Calculated properties

At the DFT (PBE) level, TiRhCoAl (#47) shows a net magnetic moment of 0.15 μB per atom. At the DFT (PBE) level, RhSi (P21/c) (-1.5% biaxial strain in the (100) plane) shows a volume of 13.3 Å³ per atom. In experiments on unstrained RhSi (P21/c), the volume is 13.04 Å³/atom (diffraction). At the r²SCAN+rVV10 level, ordered PbZrSe1.5Te1.5 (#38) shows a density of states within about 0.2 eV of the Fermi level of 0.159 states/eV per atom. According to GFN1-xTB (tight binding), CSi13 (#146) (remark: without LO-TO splitting) has a highest zone-center phonon frequency of 515 cm⁻¹. According to HSE06 hybrid DFT, AlB3P4 (#215) (+3% uniaxial strain along [111]) has a calculated smallest direct gap of 1.404 eV. At the DFT (PBEsol) level, ordered Mg1.5Cd1.5Sb2 (#111) (at 6 GPa) shows a volume of 26.3 Å³ per atom. According to DFT (PBEsol), LiNbO3-type MnTiO3 has a volume of 10.4 Å³ per atom. Experimentally, MnTiO3 (R-3) has a volume of 10.89 Å³/atom (diffraction). According to DFT (PBEsol), Li2ScTaS4 (#10) (+3% uniaxial strain along [010]) has a density of states within about 0.2 eV of the Fermi level of 0.372 states/eV per atom. According to PBE+D3(BJ), SbNbP2I2 (#187) has a volume of 23.4 Å³ per atom. According to DFT (PBE), Ge2HfSiN4O2 (#1) has a mean electron effective mass of 0.44 electron masses. At the CHGNet 0.3.0 (machine-learned potential) level, CoNi2Al3 (#123) (+2% biaxial strain in the (001) plane) shows an energy relative to the unstrained cell of 3.645 meV/atom and a mean in-plane stress, positive in tension of 2.418 GPa. At the DFT (PBEsol) level, CsCl-type LiHg (#221) (remark: doubtful; without LO-TO splitting) shows a highest zone-center phonon frequency of 278 cm⁻¹.